Computed values

Ca2Au3Ga in Pmm2, on the lattice of Ba2Au3Ga by MS0 (remark: doubtful) -> density of states within about 0.2 eV of the Fermi level 0.501 states/eV per atom
V6B3C in Amm2 by PBEsol -> bulk modulus 287 GPa
trigonal BaMg2SbBi in P3m1 by PET-OMAD-S (machine-learned potential) -> bulk modulus 36 GPa
monoclinic Sc2AsPSe8 in C2 by rVV10 -> theoretical band gap 0.16 eV
tetragonal Cs3TlCl4 in I4/mmm by r²SCAN+D3(BJ)-ATM -> mean electronic relative permittivity 2.681, long-wavelength refractive index (mean over directions) 1.637, birefringence (extraordinary less ordinary index) -0.001
triclinic Al5Ge3 in P1 by MACE-MPA-0 (machine-learned potential) -> lowest optical phonon at the zone centre (negative if imaginary) 54.28 cm⁻¹
orthorhombic La2ZrScGe2 in Immm by r2SCAN -> volume 25.8 Å³ per atom
orthorhombic LiNbS3 in Amm2 by optB88-vdW (remark: doubtful: it includes the strain energy of another functional's geometry) -> energy of formation -0.97 eV per atom
tetragonal V2MoZn in P4/nmm by PBEsol -> density of states within about 0.2 eV of the Fermi level 0.913 states/eV per atom, spin polarisation near the Fermi level 29.45 %, shear modulus (Hill average) 55.13 GPa, Young's modulus (Hill average) 149.5 GPa, elastic constant C11 288.1 GPa, elastic constant C12 141.3 GPa
monoclinic Cu2AgNi3O6 in C2/m by OFR2 -> density of states within about 0.4 eV of the Fermi level 0.331 states/eV per atom, spin polarisation near the Fermi level 84.98 %, largest spin moment on one atom 1.360 μB
monoclinic Ba4PdPt3Te4 in C2 by SevenNet-l3i5 (machine-learned potential) -> transverse speed of sound in a polycrystal 1.594 km/s, elastic Debye temperature 171.5 K
tetragonal NaAg2PoF in P4/mmm by PBEsol (remark: doubtful: the cell and its end members may not have kept one structure) -> energy of mixing from Na3PoF and Ag3PoF in the Pm-3m structure -30.48 meV/atom
cubic Ti3VC4 in Pm-3m by PET-OMAD-S (machine-learned potential) -> energy of formation -0.84 eV per atom
cubic Ra2CdSeO6 in Fm-3m by HSE06 -> mean electron mass 0.21 electron masses
Cs2KNaOAt2 in Immm by HSE06 -> energy of formation -1.43 eV per atom
Cu3Au-type TiIr3, +2% biaxial strain in the (001) plane by HSE06 -> density of states within about 0.2 eV of the Fermi level 0.511 states/eV per atom, mean Fermi velocity 5.550 10⁵ m/s, energy relative to the unstrained cell 18.56 meV/atom, mean in-plane stress, positive in tension 10.37 GPa
delta-hafnium mononitride, +3.6% shear strain between [110] and [001] by PET-OMAD-S (machine-learned potential) -> energy relative to the unstrained cell 5.486 meV/atom, shear stress 4.095 GPa
KTaO3 in Pm-3m, +1% uniaxial strain along [111] by HSE06 -> theoretical smallest direct gap 4.115 eV, energy relative to the unstrained cell 1.001 meV/atom, uniaxial stress, positive in tension 2.796 GPa [experiment: unstrained KTaO3 (Pm-3m): smallest direct gap 4.15 eV (295 K, spectroscopic ellipsometry)]
monoclinic calcium tin oxide in C2/m by r2SCAN -> theoretical smallest direct gap 2.999 eV
triclinic TaMoCoPt in P-1 by HISS -> volume 14.3 Å³ per atom
trigonal Ni8LiCu3 in P-3m1 by HSE06 -> volume 11.4 Å³ per atom
tetragonal Al5P4Sb in I-4m2 by r2SCAN -> lowest optical phonon at the zone centre (negative if imaginary) 72.59 cm⁻¹
tetragonal CuPt3 in P4/mmm by PBEsol -> Drude plasma energy (mean over directions) 7.067 eV, Drude plasma energy (in the basal plane) 7.471 eV, Drude plasma energy (along c) 6.181 eV, resistivity times mean free path, ρλ (mean over directions) 4.959 10⁻¹⁶ Ω m², resistivity times mean free path, ρλ (in the basal plane) 4.543 10⁻¹⁶ Ω m², resistivity times mean free path, ρλ (along c) 6.073 10⁻¹⁶ Ω m²
orthorhombic Sr2AgZn in Amm2 by PBEsol -> volume 30.2 Å³ per atom
monoclinic Sr2ZnCd3Ga2Si2 in C2 by HSE06 -> energy of formation -0.32 eV per atom
Mg2Cd5Te7 in R3m by MACE-MPA-0+D3(BJ) (machine-learned potential) -> volume 34.5 Å³ per atom
orthorhombic Te2Se in Pnnm by rev-vdW-DF2 -> energy relative to the R3m structure 87.74 meV/atom
trigonal Hg2Zn4S3Se3 in P3m1, -2% uniaxial strain along [0001] by PBEsol -> energy relative to the unstrained cell 2.624 meV/atom, uniaxial stress, positive in tension -1.836 GPa
rhombohedral Mg2CdZnO4 in R3m, +3% uniaxial strain along [0001] by r²SCAN-L -> volume 10.6 Å³ per atom
Cs2NaRhCl6 in Fm-3m by HISS+SOC -> theoretical band gap 3.88 eV
cubic Co3Ni in Pm-3m, at 3 GPa by PBEsol -> volume 10.3 Å³ per atom
LaAsO4 in I41/amd, on the lattice of LaVO4 by PBEsol0 -> theoretical smallest direct gap 6.723 eV